HISS gives the (110) surface plane of Co<sub>2</sub>NiCu<sub>2</sub> in I4mm (film 3.5 angstroms in thickness) (remark: doubtful: the run may have ended in a false, metastable or unconverged electronic or spin state) a vacuum work function of 4.69 eV.

r2SCAN predicts that the (110) surface plane of Nb<sub>2</sub>W<sub>2</sub>Mo in Fmm2 (film 9.1 angstroms in thickness) has a mean NN distance of 2.633 angstrom, a distance between the top and bottom atomic planes of the slab of 7.763 angstrom and a minimum atomic pair distance r<sub>min</sub> of 2.497 angstrom.

SOGGA predicts that a vanadium-on-tungsten substitution in W<sub>2</sub>RhCo in I4/mmm (substituted fraction x = 1/16) has an electronic density of states near the Fermi level (within about 0.4 eV) of 0.648 states/eV per atom.

r2SCAN predicts that the (100) surface of CaGa2SiN4 in I-42m (12.3 Å film) has a surface energy per unit area of 2.37 J/m^2.

r2SCAN predicts that a neutral nickel-on-zinc antisite (Ni<sub>Zn</sub>) (site 1 of 5) in Y<sub>2</sub>NiZn<sub>7</sub> in P-4m2 (cell size N<sub>atoms</sub> = 30) has an electronic density of states near the Fermi level (within about 0.4 eV) of 0.561 states/eV per atom.

r2SCAN predicts that the (110) surface plane of Ti<sub>2</sub>CrCo in P4/mmm (film 8.4 angstroms in thickness) has a magnetization M of 0.60 μB/atom.

HISS+SOC gives Ti2TaNbAl10Hg2 in Pmm2 (close pair) an electronic density of states near the Fermi level (within about 0.4 eV) of 0.355 states/eV per atom.

r2SCAN predicts that Sn substituting for Al in SrGa2Al in Pnma (1 in 8) has a lattice constant a of 7.585 angstrom, a lattice constant b of 4.225 angstrom, a lattice parameter c of 11.52 angstrom, a mean dopant–neighbour distance over the 5 closest atoms of 2.792 angstrom and a change in average atomic volume of 1.114 %.

SevenNet-l3i5 (machine-learned potential) predicts that Al<sub>2</sub>Si<sub>2</sub>S<sub>3</sub>O<sub>3</sub> in P1 has a G<sub>H</sub> of 40.16 GPa, a polycrystalline Young's modulus (Hill) of 100.7 GPa, a maximum zone-centre phonon frequency ω<sub>max</sub> of the modelled cell of 769.9 cm-1, a polycrystalline Poisson's ratio ν (Hill average) of 0.254, an aggregate compressional wave velocity V<sub>P</sub> of 6.519 km/s and a shear sound speed (polycrystalline) of 3.744 km/s.

HSE12 gives a (001) film of TiCo (about 8 Å thick, with Ir for the outermost Co) an electronic density of states near the Fermi level (within about 0.2 eV) of 0.320 states/eV per atom.

r2SCAN predicts that IrCuZnGa in I-4m2 has a mean atomic volume of 13.3 Å³/atom.

HSE06 predicts that a tungsten-on-molybdenum substitution (W<sub>Mo</sub>) in VMoO<sub>5</sub> (vanadyl molybdate) in P4/n (substituted fraction x = 1/4) (remark: doubtful) has a M<sub>tot</sub> per cell of 4 Bohr magnetons.

optPBE-vdW predicts that Ca3Al2Si2 in Immm (remark: doubtful: it includes the strain energy of another functional's geometry) has a ΔH<sub>f</sub> of -0.50 eV/atom.

PBEsol gives a tin-on-zinc substitution (Sn<sub>Zn</sub>) in ZnSiO<sub>3</sub> (zinc metasilicate) in Ibam (substituted fraction x = 1/8) a lattice constant a of 9.588 angstrom, a lattice constant b of 10.55 angstrom, a lattice parameter c of 5.469 angstrom, a mean dopant–neighbour distance over the 4 closest atoms of 2.261 angstrom and a change in average atomic volume of -1.440 %.

MACE-MPA-0 (machine-learned potential) predicts that the (001) surface plane of LaBiO<sub>4</sub> in C2/c (film 4.1 angstroms in thickness) has a surface energy per unit area of 0.63 J/m^2.

PBEsol gives Au substituting for Ag in AgInSe2 in R-3m (1 in 7) an electronic density of states near the Fermi level (within about 0.4 eV) of 0.363 states/eV per atom.

HSE06 gives a zirconium-on-titanium substitution (Zr<sub>Ti</sub>) in Ti<sub>2</sub>Rh<sub>6</sub>B in Fm-3m (substituted fraction x = 1/8) a substitution energy E<sub>sub</sub> of -0.70 eV.

LDA predicts that Co<sub>4</sub>PtNi<sub>2</sub> in R3m has an electronic density of states near the Fermi level (within about 0.2 eV) of 1.230 states/eV per atom, a spin polarization around the Fermi energy of -72.24 % and a highest spin magnetic moment among all atomic sites of 1.707 Bohr magnetons.

MACE-MPA-0 (machine-learned potential) gives Rh<sub>2</sub>CoAl in P3m1 a ΔH<sub>f</sub> of -0.18 eV/atom.

LDA predicts that the (100) surface plane of SrMg<sub>2</sub>PtIn in I4mm (film 13.1 angstroms in thickness) (remark: doubtful: it includes the strain energy of another functional's geometry) has a surface energy per unit area of 1.03 J/m^2.

MS-PBEl gives an arsenic-on-silicon substitution (As<sub>Si</sub>) in A15 trivanadium silicide in Pm-3n (substituted fraction x = 1/8) an electronic density of states near the Fermi level (within about 0.4 eV) of 1.174 states/eV per atom.

SevenNet-0 (machine-learned potential) predicts that MgLaPd<sub>2</sub>Al in P4/nmm has a lowest ω<sub>opt</sub>(Γ) (< 0 if imaginary) of 35.02 cm-1.

MS1 gives Mn2Co5Ni in Cmmm an electronic density of states near the Fermi level (within about 0.4 eV) of 0.932 states/eV per atom, a spin polarization around the Fermi energy of -3.53 % and a highest spin magnetic moment among all atomic sites of 2.983 Bohr magnetons.

r2SCAN+rVV10 predicts that the (001) surface of LaScO3 in P21/m (6.4 Å film) has a computed energy band gap of 3.76 eV. In experiments on bulk LaScO3 (Pnma), the band gap is 6.0 eV (onset of optical conductivity).